First-principles data

| formula | symmetry | system | method | remark | result | measured |
|---|---|---|---|---|---|---|
| tetragonal In4P2AsSb | I-42m | - | rVV10 | doubtful: it includes the strain energy of another functional's geometry | energy of formation -0.1 eV/atom | - |
| tetragonal Sc3Mn2Pd | P4/mmm | - | SevenNet-0 (machine-learned potential) | doubtful: it relaxed to a cell whose proportions differ from the given one's by over 8% | energy of formation -0.3 eV/atom | - |
| rhombohedral Na2TaBiO6 | R3 | +1.6% equibiaxial strain in (10-10), other strain components zero | GGA-PBEsol | - | energy relative to the unstrained cell 5.807 meV/atom; mean in-plane stress, positive in tension 4.492 GPa | - |
| orthorhombic SrMgSi | Pnma | - | HSE06 hybrid DFT | - | calculated band gap 0.4 eV | - |
| trigonal ReFePd | P3m1 | lattice fixed to that of ReFeNi | HSE06 hybrid DFT | - | calculated band gap 0.0 eV | - |
| tetragonal Mg3Cd2ZnS6 | P-4m2 | - | SCAN0 | - | calculated smallest direct gap 4.272 eV | - |
| NbSiAs | P4/nmm | -3% biaxial strain in the (110) plane | PBEsol+DMFT | - | largest lasting moment of a d shell in the paramagnet 0.027 μB; largest instantaneous moment of a d shell 1.696 μB; mass enhancement of the quasiparticles 1.048 | - |
| cubic methane (CH4) | I-43m | at 1.5 GPa | vdW-DF3-opt2 | - | calculated smallest direct gap 7.891 eV | - |
| Sn2PtS3Se3 | Cm | -1% biaxial strain in the (001) plane | rVV10 | - | energy relative to the unstrained cell 1.899 meV/atom; mean in-plane stress, positive in tension -1.303 GPa | - |
| Au4Sn3 | I4/mmm | - | HSE06 hybrid DFT | - | volume 22 Å³/atom | - |
| trigonal Pb4Bi | P-3m1 | - | HSE06 hybrid DFT | - | energy of formation 0.0 eV/atom | - |
| hexagonal TiPtGe | P-6m2 | - | GGA-PBEsol | - | lowest optical phonon at the zone centre (negative if imaginary) 92.92 cm⁻¹; resistivity from phonons at 300 K (in the basal plane) 44.04 μΩ cm; resistivity from phonons at 300 K (along c) 25.78 μΩ cm; electron-phonon coupling constant λ 0.233; electrons' mean free path at 300 K 7.298 nm | TiPtGe (Pnma): resistivity 1085 μΩ cm (polycrystal, 300 K, four-probe) |
| hexagonal ordered SnSe1.5Te0.5 | P-6m2 | - | HSE06 hybrid DFT | - | calculated band gap 0.0 eV | - |
| tetragonal Mg4Co | I4/m | - | EAM (force field) | without LO-TO splitting | top optical phonon 279 cm-1 | - |
| tetragonal ordered Sn0.5Ge0.5 | P4/nmm | - | BLYP | - | density of states within about 0.2 eV of the Fermi level 0.542 states/eV per atom; mean Fermi velocity 9.766 10⁵ m/s | - |
| rhombohedral Mg2LaNbO6 | R3 | - | GGA-PBEsol | - | bulk modulus 123 GPa | - |
| In4GaP4As | Imm2 | on the lattice of In4GaP4Sb | GGA-PBEsol | without LO-TO splitting | top optical phonon 320 cm-1 | - |
| L12 MnNi3 | - | +1% axial strain in the [110] direction | TPSS | - | net moment 1.3 μB/atom | unstrained Ni0.75Mn0.25 (Pm-3m): saturation moment per atom 1.02 μB (atomically ordered) |
| CaSn4 | I4/mmm | - | LAK | - | density of states within about 0.2 eV of the Fermi level 0.519 states/eV per atom | - |
| orthorhombic K2PdS2 | Cmc21 | - | r2SCAN+rVV10 | - | mean electron mass 0.79 m_e | - |
| M-type lutetium tantalate | C2/c | under biaxial strain of -2.4% in the (001) plane | TASK | - | calculated band gap 5.1 eV | - |
| tetragonal In2AlGaSe4 | I-42m | - | BEEF-vdW | doubtful: the gap is so narrow that the bands may be crossed or inverted | calculated smallest direct gap 0.227 eV | - |
| monoclinic Sr2CaPt3Si6 | C2/m | - | r2SCAN meta-GGA | - | lowest optical phonon at the zone centre (negative if imaginary) 53.68 cm⁻¹ | - |
| hexagonal NaIrTe2 | P63/mmc | - | DFT-LDA | - | volume 25 Å³/atom | - |
| cubic BaSrAlTaO6 | F-43m | - | DFT-LDA | doubtful: the cell and its end members may not have kept one structure | energy of mixing from Sr2AlTaO6 and Ba2AlTaO6 in the Fm-3m structure 8.631 meV/atom | - |
| Nb4AsP3 | C2 | - | GGA-PBEsol | - | elastic Debye temperature 526.4 K | - |
| monoclinic Ca2Mg2SiGe5 | Pm | - | r2SCAN meta-GGA | - | density 3.603 g/cm³; mean distance to the nearest neighbour 2.593 Å; lattice constant a 6.831 Å; lattice constant b 4.259 Å; lattice constant c 8.238 Å; β of the conventional cell 90.41 ° | - |
| BNbO4 | I41/amd | - | PET-MAD-S 1.6 (machine-learned potential) | - | volume 9 Å³/atom | volume 8.81 Å³/atom (diffraction) |
| orthorhombic Be2C3 | Pnnm | +3.6% axial strain in the [010] direction | r2SCAN meta-GGA | - | longest distance from Be to its first shell of neighbours 2.403 Å; mean transverse strain -0.702 % | - |
| AlMoSiN | P63mc | - | MACE-MPA-0 (machine-learned potential) | without LO-TO splitting | top optical phonon 524 cm-1 | - |
| BaPb2V6O18 | C2 | - | r2SCAN meta-GGA | doubtful: the cell and its end members may not have kept one structure | energy of mixing from BaV2O6 and PbV2O6 in the C222 structure -0.209 meV/atom | - |
| TaWV2S8 | Pmm2 | - | rVV10 | - | net moment 0.1 μB/atom | - |